DFT results

formula & space group & functional & remark & formation energy [eV/atom] & lab value \\
\hline
MgCdZn2O4 & Amm2 & PBE & doubtful: it includes the strain energy of another functional's geometry & -1.6 & - \\
ordered Ge0.625Si0.375 & P3m1 & LAK & doubtful: it includes the strain energy of another functional's geometry & 0.0 & - \\
rutile HfO2 & P42/mnm & PBE & doubtful: it includes the strain energy of another functional's geometry & -3.5 & HfO2 (phase not stated): formation enthalpy -271.1 kcal/mol (298 K) \\
tetragonal dimolybdenum nitride & - & PBE & doubtful: it includes the strain energy of another functional's geometry & -0.3 & formation enthalpy -81.9 kJ/mol (at 298 K, by combustion calorimetry) \\
CdTiO2Cl2 & Pmm2 & LDA & doubtful: it includes the strain energy of another functional's geometry & -2.1 & - \\
MnCoB & Fmmm & PBE & - & -0.3 & - \\
MgPb2TeO6 & Fm-3m & r2SCAN & - & -1.6 & - \\
HfZrTi2O8 & Pm & r2SCAN & doubtful: it includes the strain energy of another functional's geometry & -3.5 & - \\
OsCu3 & P4/mmm & PET-OMat-S (machine-learned potential) & - & 0.3 & - \\
TiWSi4 & F222 & SCAN & doubtful: it includes the strain energy of another functional's geometry & -0.4 & - \\
WC-type niobium nitride & P-6m2 & PW91 & - & -1.2 & NbN (phase not stated): formation enthalpy -59 kcal/mol (298 K) \\
RbLiNb2O6 & R32 & PBEsol & - & -2.5 & - \\